## Sr4Te2Br3Cl (Cm)
HSE06+D3(BJ) results
remark: doubtful
reciprocal of the direction-averaged inverse hole effective mass: 0.719 m0

## CdZn2O3 (P31m)
PET-OMAD-S (machine-learned potential) results
mean κ_lat (T = 300 K): 8.381 W m⁻¹ K⁻¹
phonon thermal conductivity perpendicular to the c-axis at 300 K: 8.577 W m⁻¹ K⁻¹
lattice thermal conductivity parallel to c (300 K): 7.991 W m⁻¹ K⁻¹
average κ_L at 300 K (isotopically pure): 8.747 W m⁻¹ K⁻¹

## Ca3STe2 (I4/mmm)
r2SCAN results
formation enthalpy: -2.03 eV/atom

## Mo2TiC3 (I4/mmm)
PBEsol results
remark: without LO-TO splitting
top zone-centre optical mode: 683 1/cm

## BaPt4Cd (F-43m), (001) biaxial strain, ε = -2%
r2SCAN+SOC results
cell volume per atom: 19.2 Å³ per atom

## Ta5W (C2/m)
HSE12s results
theoretical VBM–CBM gap: 0.00 eV

## Zr3S2Se4 (P-3m1)
LAK results
remark: doubtful: it includes the strain energy of another functional's geometry
formation enthalpy: -1.59 eV/atom

## Zn2CuAl3 (P-3m1)
PBEsol results
cell volume per atom: 14.7 Å³ per atom

## YZnGa5 (P4/mmm)
HISS results
electronic DOS in a window of about ±0.2 eV centered on the Fermi energy: 0.248 states/eV per atom

## Ni2AuIn (P4/mmm), on the lattice of Pd2AuIn
AM05 results
remark: doubtful
average band velocity magnitude at E_F: 2.561 10⁵ m/s

## TaZr3C2N2 (P-6m2), cell parameters taken from TaNb3C2N2
HSE06 results
theoretical VBM–CBM gap: 0.00 eV

## CaLaCdCu (F-43m)
PET-OMAD-S (machine-learned potential) results
cell volume per atom: 25.3 Å³ per atom

## indium(II) telluride (R3m), (0001) biaxial strain, ε = -3%
LDA results
strain-induced change in total energy: 13.66 meV/atom
average of the two in-plane principal stresses (tension taken as positive): -2.234 GPa

## SnPbSi2O8 (P2/m)
r2SCAN results
wavenumber of the lowest-lying optical phonon at the Brillouin zone centre (negative if imaginary): 114.6 1/cm

## Li4SO3H4 (Pm)
PBEsol+D3(BJ) results
remark: doubtful: the cell and its end members may not have kept one structure
ΔE_mix vs. Ama2 LiOH and Ama2 LiSH: 30.23 meV/atom

## LiNaNb2O6 (Pmm2)
PBEsol results
formation enthalpy: -2.60 eV/atom

## CePdP (P63/mmc)
PET-OMat-S (machine-learned potential) results
cell volume per atom: 20.1 Å³ per atom

## KTaN2 (I-42d)
r2SCAN results
remark: without LO-TO splitting
top zone-centre optical mode: 1041 1/cm

## Ga2NP (R3m), -1.5% biaxial strain in the (0001) plane
HISS results
cell volume per atom: 14.9 Å³ per atom

## ordered AlAs0.8Sb0.2 (I-4), uniaxial strain ∥ [001]: -1.6%
DD-RSH-CAM results
theoretical VBM–CBM gap: 1.86 eV

## WC-type niobium(III) nitride, pressure: 5 GPa
PBEsol+DMFT results
largest long-lived d-shell local moment in the paramagnetic state: 0.000 Bohr magnetons
largest equal-time local magnetic moment of any d shell: 1.567 Bohr magnetons
quasiparticle mass renormalization: 1.074

## BaLa2Ca3 (P4/mmm)
optB88-vdW results
cell volume per atom: 40.4 Å³ per atom

## Hf8Pd (I4/mmm), pressure: 3 GPa
PBEsol results
wavenumber of the lowest-lying optical phonon at the Brillouin zone centre (negative if imaginary): -43.91 1/cm

## BaSiN2 (I-42d)
GW (G₀W₀@r2SCAN) results
theoretical VBM–CBM gap: 3.25 eV
experimental value: BaSiN2 (Cmce): optical gap = 4.1 eV (roughly, at an unstated temperature)

## Zr3Ti3Zn2Si (P-62m)
PBEsol+DMFT results
largest long-lived d-shell local moment in the paramagnetic state: 0.289 Bohr magnetons
largest equal-time local magnetic moment of any d shell: 1.675 Bohr magnetons
quasiparticle mass renormalization: 1.141

## CS2 (Pa-3)
r2SCAN+D3(BJ) results
cell volume per atom: 26.5 Å³ per atom

## InAlS2 (C2/c), on the lattice of InAlSe2
HSE12 results
theoretical VBM–CBM gap: 1.49 eV

## ordered Hf0.5Zr0.5O2 (Pmmn), +1.5% shear, axes [010] and [100]
HSEsol results
theoretical min. direct gap: 5.792 eV

## Cu5SnSi (P4/mmm)
r2SCAN+SOC results
formation enthalpy: 0.03 eV/atom

## In (R-3m)
PBEsol results
remark: doubtful
e-ph resistivity at 300 K (I ∥ ab): 12.94 uOhm cm
phonon contribution to the c-axis resistivity at 300 K: 10.48 uOhm cm
EPC constant λ: 1.171
electronic mean free path ℓ at 300 K: 6.750 nm
experimental value: In (I4/mmm): resistivity = 8.33 μΩ cm (in the basal plane, 298 K), electron–phonon coupling constant = 0.805 (inversion of superconducting tunnelling spectra); In (tetragonal, I4/mmm): resistivity = 8 μΩ cm (single crystal, along c, 298 K)

## InS (Pnnm), +1% biaxial strain in the (100) plane
PBEsol results
static dielectric constant ε_0: 20.1

## Gd2CN2O2 (P-3m1)
r2SCAN results
net magnetic moment μ: 2.00 μB/atom